Computed values

## TlMoBr₆ (Fm-3m, cubic)
PBEsol results
formation enthalpy: -0.6 eV atom⁻¹

## La2PdGa3 (Fmmm)
rMS-RPBEl results
remark: doubtful: it includes the strain energy of another functional's geometry
formation enthalpy: -0.8 eV atom⁻¹

## GeSi₁₁ (P31m, trigonal)
r²SCAN results
formation enthalpy: 0.0 eV atom⁻¹

## copper germanium selenide (Cc, monoclinic)
PET-OMat-S (machine-learned potential) results
formation enthalpy: -0.2 eV atom⁻¹
expt.: formation enthalpy = -173.9 kJ/mol (powder, 298 K, EMF with a solid Cu+ electrolyte)

## CdLi₂Si (F-43m, cubic)
PET-OMAD-S (machine-learned potential) results
formation enthalpy: -0.2 eV atom⁻¹

## Sn₂Rh₂U (I4/mmm, tetragonal)
SevenNet-0 (machine-learned potential) results
remark: not the ground state
formation enthalpy: -0.2 eV atom⁻¹

## Hf₃S₂SeTe₃ (R3, rhombohedral)
rev-vdW-DF2 results
formation enthalpy: -1.2 eV atom⁻¹

## IrNaRbF₆ (P312, trigonal)
vdW-DF2 results
formation enthalpy: -2.4 eV atom⁻¹